orthorhombic ordered Mg₀.₇₅Zn₀.₂₅O (space group No. 25), +0.75% (010) biaxial strain / HSE06@PBE / calculated Eg^dir: 4.451 eV
trigonal ordered Mg₀.₅Zn₀.₅O (space group No. 156) / DFT (PBEsol) / calculated Eg^dir: 1.692 eV; vs experiment: Mg0.5Zn0.5O (alloy, P63mc): band gap = 4.5 eV (film)
BiScSeTe2, sheet / HSE06 hybrid DFT / calculated Eg^dir: 1.431 eV
monoclinic ordered Cd₀.₇₅Hg₀.₂₅S (space group No. 6) / HSE06@PBE / calculated Eg^dir: 1.663 eV
LaYAl2O6 (space group R32), +1.5% biaxial strain in the (10-10) plane / r2SCAN meta-GGA (remark: doubtful: the cells may differ in a second way, such as a distortion that only some of them made, so their differences needn't come from the stated change) / calculated Eg^dir: 4.733 eV
Mg4S2SeTe (space group P3m1) / PBE+D3 / calculated Eg^dir: 1.449 eV
Sc4InN5 (space group R-3m) / r2SCAN meta-GGA / calculated Eg^dir: 1.804 eV
Sr2ZrGeO6 (space group Fm-3m), at 5 GPa / LAK / calculated Eg^dir: 5.129 eV
MgZnW2O8 (space group P2), at 8 GPa / DFT (PBE) / calculated Eg^dir: 3.166 eV
cubic perovskite barium zirconate, in the PbZrO₃ lattice / GW (G0W0 from PBE) / calculated Eg^dir: 4.893 eV; vs experiment: unstrained BaZrO3 (cubic perovskite, Pm-3m): smallest direct gap = 4.86 eV (UV-visible transmittance)
hexagonal zinc fluoride (space group No. 180) / DFT (PBEsol) / calculated Eg^dir: 4.145 eV; vs experiment: ZnF2 (P42/mnm): band gap = 7.0 eV
zinc-blende silicon carbide / DFT (PBE) / calculated Eg^dir: 4.537 eV; vs experiment: smallest direct gap = 6.0 eV (cubic, 300 K)
InSbTe3, sheet, -0.75% biaxial strain in its plane / PW91 / calculated Eg^dir: 1.058 eV
tetragonal ordered K₀.₆Na₀.₄Br (space group No. 139) / PBE0 / calculated Eg^dir: 5.878 eV
CuAu-ordered GaAlN2 (space group P-4m2), +1% biaxial strain in the (001) plane / vdW-DF / calculated Eg^dir: 2.636 eV
monoclinic Cd₄SSeTe₂ (space group No. 6), at 0.5 gigapascals / DFT (PBE) (remark: doubtful: the gap is so narrow that the bands may be crossed or inverted) / calculated Eg^dir: 0.119 eV
tetragonal PZO (space group No. 99), +2.4% (100) biaxial strain / r2SCAN meta-GGA / calculated Eg^dir: 3.147 eV
GeScSbTe₄, ultrathin sheet / HSE06 hybrid DFT (remark: doubtful: the step to a band edge, which was taken from another method's bands, may not hold here) / calculated Eg^dir: 0.201 eV
TiO2 (space group P42/nmc) / r2SCAN meta-GGA / calculated Eg^dir: 2.931 eV; vs experiment: TiO2 (anatase, I41/amd): smallest direct gap = 3.98 eV (experiment quoted from earlier work)
triclinic SnZn₄GeSi₂N₈ (space group No. 1), -3% [100] uniaxial strain / HSE06@PBE / calculated Eg^dir: 3.321 eV
NbRuSb (space group F-43m), on the lattice of NbCoSb / rVV10 / calculated Eg^dir: 1.392 eV
K3TeF (space group Pm-3m) / HSE06@PBE / calculated Eg^dir: 3.388 eV
trigonal ordered Ge₀.₂₅Si₀.₇₅O₂ (space group No. 143), under biaxial strain of -1.5% in the (0001) plane, other dimensions fixed / PBE0@PBE / calculated Eg^dir: 7.623 eV
orthorhombic AlIn₄P₄As (space group No. 44) / DFT (PBEsol) / calculated Eg^dir: 0.470 eV
InGaAl2O6 (space group Cm), +0.5% uniaxial strain along [001] / HSE06@PBE / calculated Eg^dir: 4.503 eV
rhombohedral HfMg₂GeO₆ (space group No. 146) / mBJ / calculated Eg^dir: 5.688 eV
trigonal ordered Mg₀.₂₅Zn₀.₇₅O (space group No. 156), under biaxial strain of +2% in the (0001) plane, other dimensions fixed / HSE06@PBE / calculated Eg^dir: 2.898 eV; vs experiment: Mg0.25Zn0.75O (alloy, wurtzite, P63mc): band gap = 3.8 eV (film, 300 K, optical absorption)
alpha-selenium monobromide, at 4 gigapascals / HSE06@PBE / calculated Eg^dir: 1.783 eV
cubic perovskite yttrium orthoaluminate (space group No. 221) / DFT (PBE) / calculated Eg^dir: 3.454 eV
HfSSe (space group P3m1), -0.75% uniaxial strain along [1-100] / GW (G0W0 from PBE) / calculated Eg^dir: 2.339 eV
HfZr3O8 (space group Cmmm) / DFT-LDA / calculated Eg^dir: 3.268 eV
KF (space group Fm-3m), +1% uniaxial strain along [111] / GW (G0W0 from LDA) / calculated Eg^dir: 10.15 eV; vs experiment: unstrained KF (Fm-3m): band gap = 11.0 eV